Calculated properties

Q: What does SevenNet-l3i5 (machine-learned potential) give for cubic ZrRh2Cu in Fm-3m (remark: without LO-TO splitting)?
A: The highest phonon wavenumber at q = 0 (without LO–TO splitting) is 170 cm-1.

Task: estimate the evGW0@r2SCAN result for CsCl2 in C2/m.
Answer: computed energy band gap 5.26 eV

Task: estimate the DFT (LDA) result for trigonal Ti6O in P-31m ([11-20] axis strained uniaxially by +2%).
Answer: average volume per atom 14.5 Å3/atom
In experiments on unstrained Ti6O (P-31m), the volume is 15.43 Å³/atom (diffraction).

Task: estimate the DFT-HSE06 result for trigonal CoAuCu in P3m1 (remark: without LO-TO splitting).
Answer: highest phonon wavenumber at q = 0 (without LO–TO splitting) 222 cm-1

Task: estimate the DFT-PBEsol result for orthorhombic K2Na2Mg3ZnP4 in Fmm2 (remark: doubtful).
Answer: εs 14.9

Q: What does N12-SX give for orthorhombic Hg4MgSe2Te3 in Imm2?
A: The computed direct band gap is 0.213 eV.

Q: What does optB88-vdW give for trigonal VSiGe in P3212 (remark: doubtful: it includes the strain energy of another functional's geometry)?
A: The heat of formation is -0.18 eV/atom.

Task: estimate the AM05 result for cubic ordered Hf0.5Zr0.5Mn2 in F-43m ([110] axis strained uniaxially by -0.5%).
Answer: magnetization M 0.46 μ_B/atom